DFT results

[r2SCAN] Ti in P6/mmm, -1.5% uniaxial strain along [0001]: D(E) averaged from about 0.2 eV below to about 0.2 eV above E_F = 0.830 states/eV per atom, mean magnitude of the group velocity on the Fermi surface = 2.133 10⁵ m/s, ΔE vs. the undeformed cell = 3.019 meV per atom, uniaxial stress σ (positive in tension) = -3.937 GPa
[PET-OMat-S (machine-learned potential)] rhombohedral ordered Mg0.25Cd0.75S0.5Se0.5 in R3m, no. 160: minimum optical phonon frequency ω_min at the Γ point (imaginary modes negative) = 41.34 cm-1
[HSE06] tetragonal cadmium monosulfide in P4_2/mnm, no. 136: computed energy band gap = 2.3 eV; vs measured: CdS (phase not stated): band gap = 2.4 eV (direct, bulk)
[r2SCAN] tetragonal ordered Ti4FeZn0.5Cd0.5 in I4/mmm, no. 139: length of lattice vector a = 4.179 Å, c = 21.45 Å, mass per unit volume = 5.960 g/cm3, average nearest-neighbor distance = 2.698 Å, shortest bond length from Fe to its first coordination sphere = 2.553 Å, distance from Fe to its farthest first-shell neighbor = 2.555 Å
[PBEsol] cubic rhenium(VI) oxide, +0.5% uniaxial strain along [111]: electrical resistivity at 300 K = 5 μΩ cm; vs measured: unstrained ReO3 (Pm-3m): resistivity = 10 μΩ cm (300 K)
[LDA] tetragonal caesium lead bromide in I4/mcm, no. 140: cell volume per atom = 37 Å3/atom; vs measured: CsPbBr3 (Pnma): volume = 39.83 Å³/atom (diffraction)
[PET-OMat-S (machine-learned potential)] monoclinic Cu2BeBrCl3 in Cm, no. 8, -2.4% biaxial strain in the (010) plane: ΔE vs. the undeformed cell = 4.048 meV per atom, mean biaxial stress (tension positive) = -1.251 GPa
[PBEsol] monoclinic AlGaNSb in Cc, no. 9 (remark: doubtful): static relative permittivity = 22
[WC] rhombohedral AgPbP (silver lead phosphide) in R3m, no. 160 (remark: doubtful: the gap is so narrow that the bands may be inverted): m_e* = 0.07 mₑ
[r2SCAN] orthorhombic ordered SrSe0.8Te0.2 in Immm, no. 71, +1.2% uniaxial strain along [001]: cell volume per atom = 32 Å3/atom
[r2SCAN] rhombohedral intermetallic AlNi in R-3m, no. 166: cell volume per atom = 12 Å3/atom; vs measured: AlNi (Pm-3m): volume = 11.96 Å³/atom (diffraction)
[rev-vdW-DF2] orthorhombic AuSnSb2 (gold tin antimonide) in Cmmm, no. 65, at 0.5 GPa: cell volume per atom = 27 Å3/atom
[r2SCAN-L] rhombohedral Nb2TiSi2C5 in R3m, no. 160: cell volume per atom = 13 Å3/atom
[HSE06] triclinic In2BiKI5Cl in P1, no. 1: formation energy from the elements = -0.9 eV per atom
[r2SCAN+rVV10] rhombohedral KTlO2 (potassium thallium oxide) in R3m, no. 160 (remark: doubtful: it includes the strain energy of another functional's geometry): formation energy from the elements = -1.2 eV per atom
[PBEsol] rhombohedral ordered Mg0.5Zn0.5S in R3m, no. 160: minimum optical phonon frequency ω_min at the Γ point (imaginary modes negative) = 73.85 cm-1, directionally averaged lattice thermal conductivity κ_L at 300 K = 15.24 W/m·K, κ_L perpendicular to c at 300 K = 16.46 W/m·K, κ_ph ∥ c at 300 K = 12.81 W/m·K, lattice thermal conductivity (κ_xx + κ_yy + κ_zz)/3 at 300 K with one isotope per element = 15.86 W/m·K